In experiments on Be2C (Fm-3m), the formation enthalpy is -117 kJ/mol (298 K, solution calorimetry in hydrochloric acid). At the r2SCAN+rVV10 level, Be$_2$C (No. 225) shows a formation energy of -0.3 eV/atom.

According to r2SCAN+rVV10, Mg2Fe2Se5 (Pmmn) has a magnetic moment of 0.0 μB/atom.

At the r2SCAN+U level, AlMnLaO$_4$ (No. 14) shows a calculated least direct gap of 2.96 eV.

At the DFT-HSE06 level, SrY2Te4 (Cmcm) shows a calculated band gap of 1.1 eV.